First-principles data

YLuPBiO₈ (space group I-4m2, No. 119)
functional: r2SCAN+D3(BJ)
remark: without LO-TO splitting
highest-frequency Γ mode without LO–TO splitting: 1022 cm-1

ZrSc₇As₄ (space group I-42m, No. 121)
functional: DFT (r2SCAN)
remark: without LO-TO splitting
highest-frequency Γ mode without LO–TO splitting: 312 cm-1

MgZrRu4 (space group F-43m), +2% biaxial strain in the (001) plane
functional: PET-OMAD-S (machine-learned potential)
remark: without LO-TO splitting
highest-frequency Γ mode without LO–TO splitting: 298 cm-1

LaTaO4 (space group Cmc21), +3% biaxial strain in the (100) plane
functional: DFT (r2SCAN)
remark: without LO-TO splitting
highest-frequency Γ mode without LO–TO splitting: 809 cm-1
lab value: unstrained LaTaO4 (P21/c): highest zone-centre phonon 832 cm⁻¹ (polycrystal, 97.5% dense, infrared reflectivity fit)

w-aluminum nitride, shear strain of +0.75% between the [0001] and [1-100] directions
functional: DFT (r2SCAN)
remark: without LO-TO splitting
highest-frequency Γ mode without LO–TO splitting: 742 cm-1
lab value: AlN (F-43m): highest zone-centre phonon 646 cm⁻¹ (film, infrared spectroscopic ellipsometry)

RbCdIrH₆ (space group F-43m, No. 216)
functional: PET-MAD-S 1.6 (machine-learned potential)
remark: without LO-TO splitting
highest-frequency Γ mode without LO–TO splitting: 2018 cm-1

NiAs-type IrSn (space group P63/mmc)
functional: DFT (r2SCAN)
remark: without LO-TO splitting
highest-frequency Γ mode without LO–TO splitting: 172 cm-1

HfRhPtMg (space group I-4m2, No. 119)
functional: PET-OMat-S (machine-learned potential)
remark: without LO-TO splitting
highest-frequency Γ mode without LO–TO splitting: 297 cm-1